Calculated properties

Task: estimate the PBE result for Hf2ZnHgO6 [R3] (remark: doubtful: the cell and its end members may not have kept one structure).
Answer: alloy formation enthalpy from the R32 parent compounds HfZnO₃ and HfHgO₃ -11.78 meV per atom

Q: What does r2SCAN give for a (10-10) film of CdSe (about 11 Å thick, with Te for the outermost Se)?
A: The ionization potential (IP) is 5.28 eV.

Experimentally, undoped GeO2 (rutile, P42/mnm) has an optical gap of 5.35 eV (direct-allowed transition).
Task: estimate the r²SCAN+D3(BJ) result for a neutral oxygen interstitial (Oᵢ) in rutile germanium dioxide (48-atom supercell).
Answer: calculated largest eigenvalue gap in the neighborhood of the Fermi level 2.667 eV and calculated gap between the highest occupied and lowest unoccupied levels 2.667 eV

Task: estimate the vdW-DF-cx result for β-mercury sulfide (110) (film 4.2 angstroms in thickness).
Answer: electron affinity χ 4.46 eV

Task: estimate the SevenNet-0 (machine-learned potential) result for substitutional carbon on the nitrogen site (CN) (site 2 of 8) in TiGe₃Si₂N₈ [Pm] (sublattice concentration 1/24).
Answer: substitution energy E_sub 3.22 eV

Q: What does MACE-MPA-0 (machine-learned potential) give for Fe₂CoPd (110) [P4/mmm] (film 7.6 angstroms in thickness)?
A: The surface formation energy is 1.83 J/m².

Experiment gives Co2FeSi (Fm-3m) an ordered moment of 2.6 μB (L2_1 full Heusler, for Fe, 300 K, XMCD at L2).
Task: estimate the PBE result for full-Heusler Co₂FeSi.
Answer: maximum local spin moment 2.822 Bohr magnetons

Q: What does r2SCAN give for Cs3KP2O6F2 [Pmn21]?
A: The atomic volume is 19.6 Å³ per atom.

Task: estimate the HSE06@PBE result for Mg₂AsI [P3m1].
Answer: calculated VBM–CBM gap 2.39 eV

Task: estimate the r2SCAN result for the (001) surface of NbPSe [Immm] (6.2 Å film).
Answer: E_vac − EF 5.12 eV

Task: estimate the PBEsol result for Ga₅AlN₆ (10-10) [P31m] (film 14.3 angstroms in thickness).
Answer: ionization potential (IP) 5.99 eV

Q: What does PBEsol give for Al₂Cu (100) [C2/m] (film 8.0 angstroms in thickness)?
A: The E_vac − EF is 4.15 eV.